Calculated properties

| formula | space group | case | observed | method | remark | result |
|---|---|---|---|---|---|---|
| FeRh2In | P4/mmm | -3% uniaxial strain along [100] | - | r²SCAN | - | mean atomic volume 14.9 Å^3/atom |
| SrZn2N2 | No. 164 | - | band gap 1.6 eV (powder) | WC | - | computed Eg^dir 0.484 eV |
| Cs2RuZnC6N6 | No. 225 | - | - | rSCAN | doubtful: it includes the strain energy of another functional's geometry | enthalpy of formation -0.29 eV atom⁻¹ |
| ordered CdCuS1.75Se0.25 | No. 156 | - | - | GGA-PBEsol | - | mean atomic volume 20.7 Å^3/atom |
| Ti2AlN | P63/mmc | +2% uniaxial strain along [1-100] | - | HISS | - | mean atomic volume 12.9 Å^3/atom |
| YScGa2 | No. 38 | - | - | r2SCAN+SOC | - | density of states N(E) averaged over approximately EF ± 0.2 eV 0.722 states/eV per atom; average electron speed at the Fermi level 3.007 10⁵ m/s |
| ScGaAlN3 | No. 44 | -1% isotropic strain within the (001) plane | - | HSE | - | computed VBM–CBM gap 2.84 eV |
| argyrodite Li6PO5Br | - | - | - | r²SCAN | - | min. optical phonon freq. at Γ (imag. as negative) 87.77 cm^-1; ⟨ε∞⟩ 2.732; isotropically averaged refractive index n(λ → ∞) 1.653; Δn (ne − no) 0.000 |
| Ba4Tl3InBi3As | No. 8 | - | - | GGA-PBEsol | - | harmonic average of the effective mass of holes over crystal directions 0.477 m_0; modulus of rigidity (Hill average) 15.65 GPa; polycrystalline Young's modulus (Hill) 40.09 GPa; maximum zone-centre vibrational frequency of the computational cell 132.5 cm^-1; Ba4Tl3InAs4–Ba4Tl3InBi4 mixing energy (Cm endmembers as reference) 8.997 meV per atom; ν_VRH 0.281 |
| Ti4C2SnP | No. 187 | - | - | HSE | doubtful: it includes the strain energy of another functional's geometry | enthalpy of formation -1.01 eV atom⁻¹ |
| K4PdPtH4 | No. 65 | - | - | optB88-vdW | - | mean atomic volume 20.2 Å^3/atom |
| ZnPt2Si2 | No. 12 | - | - | WC | - | mean atomic volume 16.1 Å^3/atom |
| ordered Mg0.75Zn0.25S | No. 166 | same cell size and shape as Mg3ZnSe4 | - | r²SCAN | - | mean NN distance 2.709 Å; mean S-site bond distance (CN = 6) 2.718 Å |
| HfTaPt10 | No. 12 | - | - | GGA-PBEsol | - | K0 270 GPa |
| TiTa2W3 | No. 123 | - | - | OFR2 | - | density of states N(E) averaged over approximately EF ± 0.2 eV 1.077 states/eV per atom |
| IrNiCu2 | No. 25 | - | - | optPBE-vdW | - | mean atomic volume 12.7 Å^3/atom |